With PBE, we obtain for a sheet of PbSnO2 (+1.6% biaxial strain in its plane) an ionization potential of 4.57 eV.

Calculations on B2 TiRu (space group Pm-3m) (+1.2% uniaxial strain along [110]) with PW91 (remark: without LO-TO splitting) yield a highest zone-center phonon frequency of 218 cm⁻¹.

With PBEsol, we obtain for Ba2AlSbO6 (space group P4/mmm) a density of 6.772 g/cm³, a mean distance to the nearest neighbour of 2.126 Å, a lattice constant a of 3.985 Å, a lattice constant c of 8.019 Å and a mean distance from the Al site to its 6 nearest neighbours of 2.009 Å.

With PBEsol+U+D3, we obtain for 3R-silver aluminate (remark: doubtful) a hole mass (harmonic mean over directions) of 0.985 m_e.

With SevenNet-0 (machine-learned potential), we obtain for Ba2RuSnO6 (space group No. 123) (remark: not the ground state) a bulk modulus of 138 GPa.

Calculations on ordered CsI0.5Br0.5 (space group No. 166) with r2SCAN yield a static dielectric constant of 5.1.

Calculations on CoNiGe2 (space group No. 26) (-0.5% uniaxial strain along [010]) with LDA yield a volume of 12.5 Å³ per atom.

Calculations on ordered PbGe1.5Si3.5 (space group No. 8) with LDA yield a density of states within about 0.4 eV of the Fermi level of 0.210 states/eV per atom.

With PBE+D3(BJ), we obtain for titanium disulfide (space group No. 164) a bulk modulus of 46 GPa. Experimentally, it has a bulk modulus of 45.9 GPa (by x-ray diffraction under pressure).

With PET-OMAD-S (machine-learned potential), we obtain for Heusler TiFe2Sn (space group No. 225) (-0.5% biaxial strain in the (001) plane) a volume of 13.2 Å³ per atom. Measurements on unstrained TiFe2Sn (Fm-3m) find a volume of 14.01 Å³/atom (diffraction).

Calculations on TiMoNi3Al3 (space group R3m) with PBEsol yield a density of states within about 0.2 eV of the Fermi level of 0.512 states/eV per atom.

Calculations on BaCaTi2O6 (space group P4/mmm) with PBEsol yield a formation energy of -3.23 eV per atom.

Calculations on TiMoN2 (space group No. 187) (on the lattice of HfMoN2) with r2SCAN yield a density of states within about 0.2 eV of the Fermi level of 0.470 states/eV per atom and a mean Fermi velocity of 3.807 10⁵ m/s.

With PET-OMat-S (machine-learned potential), we obtain for TaWC (space group No. 156) a bulk modulus of 269 GPa.

With MACE-MPA-0 (machine-learned potential), we obtain for TiV2Si2C5 (space group No. 160) (remark: without LO-TO splitting) a highest zone-center phonon frequency of 713 cm⁻¹.

Calculations on MgZrH6 (space group No. 166) with PBEsol yield a lattice constant a of 3.324 Å, a lattice constant c of 16.86 Å, a density of 3.756 g/cm³ and a mean distance to the nearest neighbour of 1.947 Å.